Computed values

NaAgCl₂ [P3̄m1, No. 164], -1.5% equibiaxial strain in (0001) by HSE06@PBE → calculated band gap 3.12 eV
Ga₄Sn₃Ge [I4̄2m, No. 121], at the lattice parameters of Ga₄Sn₃Pb by PBEsol → calculated band gap 0.00 eV
Li₂BiNbO₆ [R3̄, No. 148] by PBEsol → calculated band gap 1.66 eV
Ga₄AsSb₃ [Fmm2, No. 42], ordered Amm2 structure with 50% unlike-atom pairs by vdW-DF (remark: doubtful: the gap is so narrow that the bands may be crossed or inverted) → calculated band gap 0.06 eV [measured: GaAs0.25Sb0.75 (alloy, F-43m): band gap = 0.68 eV (polycrystal, 300 K, optical)]
CsMgCl3 [R-3m] by PBE → calculated band gap 5.14 eV [measured: CsMgCl3 (P63/mmc): band gap = 8.5 eV]
AlB2N2Sb [Cm] by HSE06 → calculated band gap 0.72 eV
Zr₄CdSnC₂ [P6̄m2, No. 187] by WC → calculated band gap 0.00 eV
AlPN₂, freestanding sheet, both in-plane lattice constants changed by +1.6% by PBE → calculated band gap 1.31 eV
Tl₃Al₃P₃SbAs₂ [P31m, No. 157], external pressure of 2 GPa by B3LYP → calculated band gap 1.19 eV
cubic BaTiO3 [Pm-3m] by GW (G0W0 from PBE) → calculated band gap 3.11 eV [measured: band gap = 3.41 eV (thermal gap from high-temperature equilibrium conductivity (above 600 C), conductivity minimum vs PO2)]
LiAgO [I4/mmm, No. 139] by HSE06 → calculated band gap 2.32 eV
Si₅GeSb₈ [Pm, No. 6] by r2SCAN → calculated band gap 0.00 eV
lutetium orthotantalate [Pmn2₁, No. 31] by PBE0@PBE → calculated band gap 7.00 eV
AlGaN₂ [P3m1, No. 156] by PBE → calculated band gap 2.60 eV
Na₂SnMoO₆ [R3̄, No. 148] by PBE → calculated band gap 2.34 eV
CsCl-type caesium bromide, external pressure of 3 GPa by PBE → calculated band gap 4.75 eV [measured: CsBr (Pm-3m) at ambient pressure: band gap = 7.3 eV]
KCuTiN2 [P-4m2], +1% biaxial strain in the (001) plane, other dimensions held by PBE0 → calculated band gap 2.69 eV
paraelectric lithium metaniobate, external pressure of 20 GPa by HSE06@PBE → calculated band gap 4.68 eV [measured: LiNbO3 (R3c) at ambient pressure: optical gap = 3.8 eV (single crystal, onset of fundamental absorption, approximate)]
LaSnAlTiO₆ [F4̄3m, No. 216] by PBEsol → calculated band gap 1.95 eV
Sc₂InN₃ [P3̄m1, No. 164] by PBEsol → calculated band gap 0.99 eV
zinc-blende ZnSe [F-43m], -1% uniaxial strain along [111] by B3PW91 → calculated band gap 2.51 eV [measured: unstrained ZnSe (F-43m): band gap = 2.7 eV (bulk)]
titanium(IV) selenide, freestanding sheet, at the lattice parameters of TiS₂ by revPBE → calculated band gap 0.00 eV
Tl₂CdGeTe₄ [I4̄2m, No. 121] by PBE → calculated band gap 0.43 eV
Li2CaGeO4 [I-42m], -1.5% biaxial strain in the (001) plane by HSE06@PBE → calculated band gap 6.24 eV